1. tetragonal NaInTe2 (I4/mcm): DFT-HSE06 computed bandgap 1.41 eV
2. hexagonal UHf2ZrN4 (P-6m2): DFT-r2SCAN computed bandgap 0.00 eV
3. rhombohedral potassium lutetium sulfide (KLuS2) (R-3m): DFT-PBE computed bandgap 2.35 eV; vs experiment: optical gap = 4.03 eV (at room temperature, by photoluminescence excitation, on Eu-doped single-crystalline platelets)
4. triclinic C3HS5Cl (P1): DFT-HSE06 computed bandgap 1.86 eV
5. CaAg3PS (F-43m): r²SCAN+rVV10 computed bandgap 1.08 eV
6. hexagonal lithium sodium carbonate (NaLiCO3) (P-6): DFT-HSE06 computed bandgap 6.59 eV
7. Ag2PdBr6 (R-3): DFT-HSE06 computed bandgap 1.29 eV
8. hexagonal PaBeGa (P63/mmc): DFT-r2SCAN computed bandgap 0.00 eV
9. orthorhombic KCuHfSe3 (Cmcm): DFT-HSE06 computed bandgap 1.11 eV; vs experiment: KCuHfSe3 (P21/m): band gap = 1.3 eV (powder, diffuse reflectance)
10. monoclinic BeCN2 (P21/c): DFT-HSE06 computed bandgap 2.76 eV
11. rhombohedral silver thioantimonite (Ag3SbS3) (R3): DFT-HSE06 computed bandgap 2.00 eV; vs experiment: Ag3SbS3 (R3c): band gap = 1.9 eV (approximate)
12. cubic thallium(III) fluoride (TlF3) (Fm-3m): DFT-HSE06 computed bandgap 0.46 eV
13. LiFe2Pd4Cu (R-3m): DFT-r2SCAN computed bandgap 0.00 eV
14. rhombohedral NaZn2InS4 (R-3m): DD-RSH-CAM with spin-orbit coupling computed bandgap 3.82 eV
15. rhombohedral YMg3As3 (R3m): r²SCAN+rVV10 computed bandgap 0.92 eV
16. rhombohedral manganese(III) chloride (MnCl3) (R-3c): DFT-HSE06 computed bandgap 0.32 eV
17. orthorhombic CaAg3Ge2 (Imma): DFT-r2SCAN computed bandgap 0.00 eV
18. rhombohedral KCuZnF6 (R-3): DFT-r2SCAN computed bandgap 0.90 eV
19. rhombohedral Li5MgZnN3 (R3m): DFT-HSE06 computed bandgap 2.44 eV
20. tetragonal ordered Mg0.75Cd0.25S (I-42m): HSEsol computed bandgap 3.75 eV
21. trigonal CaAg4SnTe4 (P-3m1): HSEsol computed bandgap 0.88 eV
22. alpha-magnesium sesquicarbide: DFT-HSE06 computed bandgap 2.42 eV
23. FeCrO4 (I-4m2): r²SCAN+U computed bandgap 0.09 eV
24. triclinic NaGaTeO5 (P-1): DFT-r2SCAN computed bandgap 3.13 eV